* MnP-type PdGe (space group Pnma): PET-OMATPES (a learned potential that was trained on r2SCAN), at its own relaxed structure and not DFT's formation energy -0.43 eV/atom
* orthorhombic BaZnF4 (space group Cmc21): revPBE formation energy -2.99 eV/atom
* titanite-type CaSi2O5 (space group C2/c): BEEF-vdW formation energy -2.85 eV/atom; vs experiment: CaSi2O5 (P-1): formation enthalpy = -2483 kJ/mol (by high-temperature oxide melt calorimetry)
* rock-salt LaP (space group Fm-3m): MS2 formation energy -1.66 eV/atom; vs experiment: formation enthalpy = -72.2 kcal/mol (NaCl type)
* hexagonal Mo5Ge3 (space group P63/mcm): HSE06 formation energy -0.01 eV/atom
* orthorhombic NaSc(SeO3)2 (space group Pnma): rVV10 formation energy -1.84 eV/atom
* L12 YPt3 (space group Pm-3m): B3LYP formation energy -1.20 eV/atom; vs experiment: formation enthalpy = -347.6 kJ/mol (direct synthesis calorimetry)
* tetragonal Tl2TeBr6 (space group P4/mnc): BLYP (remark: it relaxed far from the starting structure) formation energy -0.65 eV/atom
* monoclinic Ag2MoI4O14 (space group C2/c): HSE06 formation energy -0.49 eV/atom
* orthorhombic bixbyite Mn2O3: revPBE+D3 (remark: D3 may have made this false) formation energy -1.58 eV/atom; vs experiment: formation enthalpy = -958 kJ/mol (orthorhombic)
* RbInS2 (space group C2/c): vdW-DF2 formation energy -1.07 eV/atom
* orthorhombic CaZrO3 (space group Pnma): SCAN formation energy -3.63 eV/atom; vs experiment: formation enthalpy = -1766.9 kJ/mol (298 K)